DFT results

* orthorhombic CaMoO3 (Cmcm): MACE-MPA-0 (machine-learned potential) (remark: doubtful: it relaxed to a cell whose proportions differ from the given one's by over 8%) volume per atom 12.4 Å3/atom [experiment: CaMoO3 (Pnma): volume = 11.84 Å³/atom (diffraction)]
* hexagonal NiPt (P-6m2): EAM (force field) volume per atom 12.5 Å3/atom
* orthorhombic SrCaZr2O6 (Cmmm): SevenNet-0+D3(BJ) (machine-learned potential) volume per atom 13.8 Å3/atom
* hexagonal Sr2Pd5Cd5 (P-6m2), +2.4% biaxial strain in the (0001) plane: GGA-PBEsol volume per atom 21.4 Å3/atom
* tetragonal CaMgF4 (P4/mmm), +2% biaxial strain in the (100) plane: PET-OMat-S (machine-learned potential) volume per atom 12.4 Å3/atom
* L12 TiPd3: EAM (force field) volume per atom 15.7 Å3/atom [experiment: volume = 13.94 Å³/atom (diffraction)]
* ZrCuSi2 (P4/nmm): AM05 volume per atom 15.1 Å3/atom
* orthorhombic CaHfCo5Ni5 (Cmm2), -3.6% uniaxial strain along [010]: DFT-LDA volume per atom 12.1 Å3/atom
* KSc2CuO4 (C2/m), at 2 GPa: GGA-PBEsol volume per atom 13.0 Å3/atom
* PtNi3Si4 (Pm), -0.5% biaxial strain in the (100) plane: PET-OMat-S (machine-learned potential) volume per atom 12.9 Å3/atom
* trigonal HfMoSe2Te2 (P3m1): rVV10 volume per atom 26.0 Å3/atom
* InAl11 (Amm2): PET-OMat-S (machine-learned potential) volume per atom 17.5 Å3/atom